DFT results

Task: estimate the SevenNet-0 (machine-learned potential) result for HgCuNaGeSSe₃ (space group No. 1).
Answer: lowest q = 0 optical phonon frequency ν_opt (minus sign if imaginary) 25.67 1/cm

Task: estimate the DD-RSH-CAM result for mercury cadmium sulfide (HgCdS₂) (space group No. 8).
Answer: calculated band gap 1.5 eV

When CdO (Fm-3m) is measured, the band gap is 0.8 eV.
Task: estimate the DFT-HSE06 result for cadmium oxide (space group No. 160).
Answer: calculated band gap 1.0 eV

Task: estimate the DFT-PBEsol result for YSbO₄ (space group No. 14).
Answer: bulk modulus B0 160 GPa

As measured, CdS (F-43m) has a highest zone-centre phonon of 246 cm⁻¹ (film, 4.1 nm, 100 K, in situ resonant Raman).
Task: estimate the DFT-PBEsol result for wurtzite CdS (space group P63mc) (-2% uniaxial strain along [11-20]) (remark: without LO-TO splitting).
Answer: highest phonon wavenumber at q = 0 (without LO–TO splitting) 298 1/cm

Task: estimate the mTASK result for NaHClBr (space group No. 8) ((100) in-plane biaxial strain of -0.75%).
Answer: calculated band gap 7.8 eV

Q: What does optB88-vdW give for magnesium tin sulfide (Mg₄SnS₅) (space group No. 71)?
A: The volume per atom is 20 Å^3/atom.

Q: What does r2SCAN-L give for zirconium vanadium carbide (ZrV₂C₂) (space group No. 166)?
A: The N(E) within ~0.2 eV of EF is 0.422 states/eV per atom.

Q: What does DFT-r2SCAN give for RuCuNiAl3 (space group P3m1)?
A: The E_form is -0.6 eV per atom.

Q: What does DFT-r2SCAN give for NiSi2P3 (space group Imm2) (+3% uniaxial strain along [100], other dimensions held)?
A: The calculated band gap is 0.0 eV.

Task: estimate the DFT-r2SCAN result for K2NiF4-type dicalcium silicate ((100) in-plane biaxial strain of +2%).
Answer: E_strained − E_unstrained 8.473 meV per atom and mean in-plane normal stress in the tension-positive convention 6.193 GPa

Task: estimate the DFT-HSE06 result for RuNiCuAl2 (space group I4mm) (-1.2% uniaxial strain along [110]).
Answer: calculated band gap 0.0 eV

Q: What does DFT (LDA) give for yttrium gold silicide (YAuSi) (space group No. 189)?
A: The E_form is -0.9 eV per atom.

Q: What does r2SCAN0 give for Ge2STe (space group R3m) (at 6 GPa)?
A: The calculated band gap is 0.8 eV.

Q: What does DFT-r2SCAN give for HgCd₃STe₃ (space group No. 156) (-0.5% [112̄0] uniaxial strain)?
A: The unit-cell parameter a is 4.526 angstrom, the lattice parameter c is 14.79 angstrom, the crystallographic density Dx is 6.052 g/cm^3, the average nearest-neighbour interatomic distance is 2.726 angstrom, the min. Hg–1NN distance is 2.812 angstrom and the maximum first-shell bond length around mercury is 2.831 angstrom.

Task: estimate the DFT-r2SCAN result for CaSn₂ intermetallic (space group No. 164).
Answer: bulk modulus B0 41 GPa

Q: What does DFT-r2SCAN give for YZr₂Rh₃ intermetallic (space group No. 123)?
A: The crystallographic density Dx is 8.629 g/cm^3, the average nearest-neighbour interatomic distance is 2.824 angstrom, the unit-cell parameter a is 3.283 angstrom, the lattice parameter c is 10.35 angstrom and the mean distance between the zirconium site and the 8 closest atoms is 2.809 angstrom.

Task: estimate the v2-sregTM result for SnGe8Si3 (space group Pmm2) (remark: doubtful: the gap is so narrow that the bands may be inverted).
Answer: directional harmonic mean hole mass ⟨1/mh*⟩⁻¹ 0.106 m0

Q: What does r2SCAN+SOC give for lanthanum nickel arsenide (LaNi₂As₂) (space group No. 164)?
A: The calculated band gap is 0.0 eV.

Q: What does DFT-PBEsol give for NbTiGe₂Si₂ (space group No. 5)?
A: The bulk modulus B0 is 155 GPa.

Q: What does DFT-PBEsol give for Zn4SSe2Te (space group Cm)?
A: The conduction-band effective mass is 0.10 m0.

Experimentally, unstrained MoNi4 (I4/m) has a volume of 11.66 Å³/atom (diffraction).
Task: estimate the SevenNet-0 (machine-learned potential) result for MoNi₄ intermetallic (space group No. 87) ((001) in-plane biaxial strain of +1.5%).
Answer: volume per atom 12 Å^3/atom

Task: estimate the DFT-HSE06 result for In₂AgZn intermetallic (space group No. 6) (remark: doubtful).
Answer: mean Fermi velocity ⟨vF⟩ 12.14 10⁵ m/s

Task: estimate the PET-OMAD-S (machine-learned potential) result for Ga5BN6 (space group P3m1).
Answer: bulk modulus B0 197 GPa